Computed values

According to optB88-vdW, γ-CuTi-type ZrAg has a cell volume per atom of 20.1 Å3/atom. Experiment gives ZrAg (P4/nmm) a volume of 19.85 Å³/atom (diffraction).

According to HISS, CuNb$_{3}$O$_{8}$ [P2$_{1}$/c, no. 14] (based on the r2SCAN crystal structure) has a theoretical band-gap energy of 2.21 eV. As measured, CuNb3O8 (P21/c) has a band gap of 1.3 eV (300 K).

According to r2SCAN, rhombohedral LaAlO$_{3}$ has an energy of cohesion of 6.83 eV per atom.

At the PBE+D3 level, KB$_{3}$O$_{5}$ [P2$_{1}$/c, no. 14] shows a formation energy from the elements of -2.44 eV per atom. In experiments on K2B6O10 (phase not stated), the formation enthalpy is -1107.4 kcal/mol, or -2.6679 eV/atom (polycrystal, 298 K, solution calorimetry).

According to MS2, Nd$_{10}$OSe$_{14}$ [I4$_{1}$/acd, no. 142] has an a-axis length of 15.599 Å and a lattice constant c of 20.622 Å. Measurements on Nd10OSe14 (I41/acd) find a = 15.598, c = 20.629 Å (293 K, diffraction).

At the HSE06 level, MnP-type PdGe shows a cell volume per atom of 15.9 Å3/atom. Measurements on it find a volume of 15.75 Å³/atom (diffraction).

At the evGW0 level, Cs$_{2}$HgSe$_{2}$ [Pbam, no. 55] (geometry from r2SCAN plus rVV10 nonlocal correlation) shows a theoretical smallest valence-to-conduction band separation at the same k-point of 4.02 eV. Experiment gives it a band gap of 2.9 eV (powder, diffuse reflectance).

At the optB86b-vdW level, LiH [Fm-3m, no. 225] shows a bulk modulus B$_{0}$ of 35 GPa. In experiments on LiH (Fm-3m), the bulk modulus is 31.3 GPa (single crystal, 298 K, natural Li isotopes, adiabatic).

According to PBEsol, Reuss's bound, as under hydrostatic pressure, BaMnF4 [Cmc21] has a bulk modulus B$_{0}$ of 53 GPa.

At the AM05 level, B2 ZrRu [Pm-3m, no. 221] shows an a-axis length of 3.229 Å. In the lab, it shows a = 3.25 Å (CsCl type).

According to PBEsol, Reuss's bound at 300 K, on the crystal relaxed again in that, B2 NiAl [Pm-3m] has a bulk modulus B$_{0}$ of 165 GPa. Experimentally, NiAl (Pm-3m) has a bulk modulus of 158 GPa.

According to HSE06, sillenite-type Bi$_{12}$TiO$_{20}$ (based on the r2SCAN crystal structure) has a theoretical smallest valence-to-conduction band separation at the same k-point of 3.94 eV.